Computed values

r2SCAN predicts that BaP8 [P-1] has a shear modulus of 29 GPa and a Young's modulus (Y) of 70 GPa.

r²SCAN, with independent particles predicts that La6TbTe8 [Fm-3m] has an extinction coefficient k of the film at 365 nm of 0.80 and a film RI at 365 nm of 2.74.

r2SCAN predicts that the (210) surface of NbAl2 [Pnma, #62] has a γ_surf of 1.82 J/m2.

HSE06+D3 gives YIn3S6 [P21/m, #11] a mean atomic volume of 20.7 Å³ per atom.

r2SCAN predicts that the (10-1) surface of Li2TiO3 [C2/m, #12] has a γ_surf of 0.85 J/m2.

PBEsol predicts that W2AlSi3 [P4mm, #99] has a mean atomic volume of 13.8 Å³ per atom.

r2SCAN gives Ti6In2O [C2/m] a shear modulus of 59 GPa and a Young's modulus (Y) of 151 GPa.

r²SCAN+rVV10 predicts that the (02-21) surface of B6As [R-3m] (remark: may be polar) has a γ_surf of 2.96 J/m2.

HSE06 gives PbGa4O8 [C2/m] a maximum directional lattice thermal conductivity κ_lat at T = 300 K (BTE with HSE06 force constants) of 12.62 W/(m·K).

r²SCAN+rVV10 predicts that Gd2SeI2 [R-3m, #166] has an E_f of -1.76 eV per atom.

r2SCAN gives PtAlGe [F-43m, #216] an E_f of -0.69 eV per atom.

Measurements on ScAlO3 (Pnma) find a density of 4.28 g/cm³ (perovskite). HSE06 gives ScAlO3 perovskite [Pnma, #62] a calculated min. direct gap of 6.77 eV, a D_calc of 4.31 g/cm^3 and a decomposition energy ΔEd (compound minus competing phases) of 26 meV atom⁻¹.

Experiment gives MnO2 (P42/mnm) an ordered moment of 2.34 μB (for Mn). r²SCAN+U gives beta-MnO2 [P42/mnm] a maximum local magnetic moment of 2.52 μ_B, a saturation magnetisation μ_0M_s of 0.00 T and an energy change from FM to the most stable non-FM ordering of -31 meV per magnetic atom.

In experiments on RbDyO2 (R-3m), the volume is 16.96 Å³/atom (diffraction). r2SCAN predicts that RbDyO2 [R-3m] has a mean atomic volume of 17.0 Å³ per atom.

r²SCAN+DMFT at 600 K with a fixed double counting gives Cr2Pt2AlGe [P-6m2, #187] a relative resistivity variation (assumed scattering rate 1/τ → 0.1/τ) of 8 %, a S²σ (paramagnetic, DMFT, T = 600 K) of 0.1 μW/(cm K²) and a κel (DMFT, PM phase, T = 600 K) of 12.2 W/(m·K).

the Boltzmann equation for a metal (r²SCAN, scaled by Ziman's formula, with PBEsol's spin-orbit correction) predicts that ReIr [P-6m2, #187] has a phonon-limited resistivity at 77 K from the Ziman formula (r2SCAN, including any spin-orbit correction) of 1.39 uOhm cm.